DFT results

L10 NiCu, (101) slab, 10.0 Å thick film | DFT (LDA) | surface energy: 2.13 J/m2
Cu (Fm-3m) | DFT-PBE | volume: 12.0 Å³/atom; vs lab value: volume = 11.79 Å³/atom (293 K, diffraction)
ordered WSe1.25Te0.75 (Cm, no. 8), niobium substituting for tungsten (Nb_W) (site 1 of 4), substitution level 1/8 | rVV10 | calculated widest gap near the Fermi level: 0.709 eV | calculated gap between filled and empty levels: 0.000 eV
Ti2Ta2NbVC6 (Amm2, no. 38) | DFT-PBEsol | energy of formation: -0.73 eV/atom
trigonal Te, (0001) slab, 11.9 Å thick film | PET-OMat-S (machine-learned potential) | surface energy: 0.33 J/m2
tungsten sulfide WS2 (P63/mmc, no. 194), 2D slab, 5-layer | HSE03 | electron affinity: 3.98 eV; vs lab value: WS2 (R3m): electron affinity = 3.62 eV (film, 1 layer, inverse photoemission with UPS)
face-centered cubic Ti, (110) slab, 10.0 Å thick film | CHGNet 0.3.0 (machine-learned potential) | surface energy: 0.99 J/m2; vs lab value: Ti (phase not stated): mean surface energy = 1.69 J/m² (solid-vapor, at the melting point)
calcium gallium oxide CaGa4O7 (C2/c, no. 15), neutral oxygen vacancy (V_O) (site 4 of 4), 24 atoms/cell | DFT-PBE | calculated widest gap near the Fermi level: 2.385 eV | calculated gap between filled and empty levels: 2.385 eV
Cd5S3Se2 (R3m), Cl substituting for S (site 1 of 3), 16.7% Cl | DFT (r2SCAN) (remark: doubtful) | net spin moment of the cell: 0.167 μB | largest spin moment on one atom: 0.042 μB
copper chromium sulfide CuCrS2 (R3m, no. 160), manganese substituting for chromium (Mn_Cr), substitution level 1/7 | DFT-PBEsol | net spin moment of the cell: 20 μB | largest spin moment on one atom: 2.495 μB
WSTe, Sb substituting for Te in a sheet, 14.3% Sb | hybrid DFT (HSE06) | calculated widest gap near the Fermi level: 1.184 eV | calculated gap between filled and empty levels: 0.000 eV
SiSn (Imm2), (010) surface, 11.1 Å film, hydrogen-capped | SCAN | electron affinity: 3.82 eV
lithium arsenide Li3As (Fm-3m, no. 225), (110) slab, 10.8 Å thick film | PBE+D3(BJ) | ionization energy: 4.00 eV
tantalum vanadium niobium nitride Ta3VNb2N6 (P31m, no. 157) | DFT-PBEsol | energy of formation: -1.34 eV/atom
yttrium scandium indium nitride YSc3In2N6 (Pmmm, no. 47) | DFT (LDA) (remark: doubtful: it includes the strain energy of another functional's geometry) | energy of formation: -1.43 eV/atom
AlB3P4, sheet | DFT (r2SCAN) (remark: doubtful: it includes the strain energy of another functional's geometry) | energy of mixing from BP and AlP as such sheets: 208.8 meV/atom
VWSi4 (Cmmm), (010) surface, 7.8 Å film | DFT-PBEsol | work function: 4.34 eV
GaAl2As2Sb (Imm2, no. 44) | DFT-PBEsol | lattice constant a: 4.123 Å | lattice constant b: 12.37 Å | lattice constant c: 5.825 Å | density: 4.420 g/cm³ | mean distance to the nearest neighbour: 2.487 Å | mean distance from Ga to its 4 nearest neighbours: 2.534 Å
W2MoS3Se3 (Cm, no. 8), 2D slab, 1L | PBE+D3(BJ) | energy of formation: -0.68 eV/atom
4Hc-TaSe2, 2D slab, 4-layer | PBE+D3(BJ) | work function: 5.43 eV; vs lab value: TaSe2 (P63/mmc): work function = 5.5 eV (film, 4 layers, in-situ ultraviolet photoemission)
Fe3Ni2 intermetallic, slab model of the (0001) surface, film thickness ~8 Å, {111}-oriented with respect to the parent cubic axes, W in place of the outermost Fe | WC | net moment: 0.78 μB/atom
Pb4SnSeTe4 (R3m, no. 160), (11-20) slab, 6.8 Å thick film | DFT-PBEsol | ionization energy: 4.53 eV
PtCu6 intermetallic (C2/m, no. 12), (100) slab, 12.9 Å thick film | DFT-PBE | surface energy: 1.37 J/m2
rock-salt ZnO (Fm-3m, no. 225), (110) slab, 6.1 Å thick film | DFT-PBE (remark: doubtful: the gap is so narrow that the bands may be crossed or inverted) | calculated smallest direct gap: 0.040 eV; vs lab value: bulk ZnO (P63mc): band gap = 3.3 eV (298 K)